Within r2SCAN+rVV10, CuS (copper(II) sulfide) [P4/nmm, #129] is found to have a density of 4.67 g/cm³, a cohesive energy of 3.72 eV/atom and a states at Fermi level of 0.906 per eV per atom. Experiment gives CuS (P63/mmc) a cohesive energy of 668 kJ/mol (heats of formation). Experiment gives CuS (covellite, P63/mmc) a density of 4.681 g/cm³.
LiCu2F6 [C2, #5] was studied in r²SCAN, where its density equals 4.53 g/cm³, its energy above competing phases equals 14 meV/atom and its cohesive energy equals 3.71 eV/atom.
ReO3 [P6/mmm] was studied in GGA-PBE, where its volume equals 14.8 Å³/atom. In experiments on ReO3 (Pm-3m), the volume is 13.02 Å³/atom (diffraction).
alpha-vanadyl sulfate [P4/n, #85] was studied in r2SCAN+U fit to orders, mean field, where its mean-field Curie temperature by the fit to orders equals 9 K.
MgV2F6 [P-31m, #162] was studied in r2SCAN+U, where its formation energy equals -3.25 eV/atom.
Within r2SCAN+D4, S2O3F4 [R3, #146] is found to have a theoretical band gap of 4.49 eV.
Within r²SCAN, scheelite-type sodium pertechnetate is found to have a density of 3.74 g/cm³, an energy above competing phases of -143 meV/atom and a cohesive energy of 4.89 eV/atom.
Within r²SCAN, Au4In3Sn3 [P-6m2, #187] is found to have a shear modulus of 21 GPa and a Young's modulus of 58 GPa.